Simulation summary

WMoSeTe3 in P3m1, trigonal, biaxially strained by +1% in the (0001) plane, cell otherwise fixed / LDA / electron band mass: 0.79 m_0
TiMoN2 in P-6m2 / CHGNet 0.3.0 (machine-learned potential) / volume per atom: 10 Å3/atom
anatase HfO2 / GW (G₀W₀@PBEsol) / calculated Eg (direct): 6.660 eV; vs measured: HfO2 (phase not stated): smallest direct gap 5.9 eV
ZrMn6Ge6 in P6/mmm, hexagonal / PBE / volume per atom: 14 Å3/atom; vs measured: volume 14.27 Å³/atom (diffraction)
orthorhombic CaCl2 in Pnnm, orthorhombic / PW91 (remark: without LO-TO splitting) / top zone-centre optical mode: 239 1/cm
Fe5Ni in Cmmm, orthorhombic, (001) in-plane biaxial strain of +0.75% / PET-OMat-S (machine-learned potential) / E_strained − E_unstrained: 1.165 meV atom⁻¹ / average in-plane normal stress (+ tensile, − compressive): 2.124 GPa
ZrTiN2 in R-3m, rhombohedral / optB88-vdW / volume per atom: 11 Å3/atom
WVS4 in R3m / PBE / electronic DOS in a window of about ±0.2 eV centered on the Fermi energy: 0.292 states/eV per atom / spin polarisation of the electronic states near the Fermi level: -44.65 % / maximum spin magnetic moment on a single atom: 0.898 μB
Co2Pd in Immm, orthorhombic, biaxially strained by +3% in the (001) plane, cell otherwise fixed / PBEsol / electronic DOS in a window of about ±0.2 eV centered on the Fermi energy: 1.219 states/eV per atom / Fermi velocity averaged over the Fermi surface: 2.744 10⁵ m/s / spin polarisation of the electronic states near the Fermi level: -76.38 % / maximum spin magnetic moment on a single atom: 1.810 μB / average in-plane normal stress (+ tensile, − compressive): 12.93 GPa
BiSbTe3, sheet / PBE / ionisation energy: 5.2 eV
Be4La2YScO10 in P1, -3% uniaxial strain along [001] / PBEsol / unit-cell edge length a: 5.162 Å / lattice constant b: 5.202 Å / c-axis lattice parameter: 7.017 Å / theoretical density: 5.364 g/cc / average distance from each atom to its closest neighbor: 1.753 Å / minimum distance from O to its nearest neighbors: 1.583 Å
Li3Fe2Si2O8 in Pc / PBE+U / calculated Eg sampled on the k-grid (possibly larger than the full-zone gap, set to 0 when less than 0.1 eV): 1.56 eV
Ga4Te2SeS, sheet / HSE06@PBE (remark: doubtful) / ionisation energy: 5.8 eV
MgC2 in I4/mmm, tetragonal / r²SCAN / calculated Eg (direct): 3.834 eV
WCr2B3 in Cmcm / SevenNet-0 (machine-learned potential) / bulk modulus B0: 315 GPa
Na2TaNbO6 in R-3 / PBEsol (remark: doubtful) / electron band mass: 0.47 m_0